At the DFT-PBE level, Ti2PtPdSi2 (Pmn21) shows a volume of 15 Å³ per atom.
At the optB88-vdW level, the (111) surface of bcc Fe (Im-3m) (6.4 Å film) shows a density of states within about 0.2 eV of the Fermi level of 1.184 states/eV per atom, a spin polarisation near the Fermi level of 14.50 % and a largest spin moment on one atom of 2.907 μB.
At the WC level, tetragonal γ-lithium aluminum oxide (remark: doubtful: it includes the strain energy of another functional's geometry) shows an energy of formation of -2.7 eV per atom. Experiment gives it a formation enthalpy of -1188 kJ/mol (298.15 K, isoperibol solution calorimetry).
At the DFT-r2SCAN level, a Lu substitutional on Y in cubic Laves phase yttrium dialuminide (1/8 substitution) shows a lattice constant a of 7.836 Å, a mean distance from the doped site to its 16 nearest neighbours of 3.274 Å and a change in volume per atom of -0.694 %.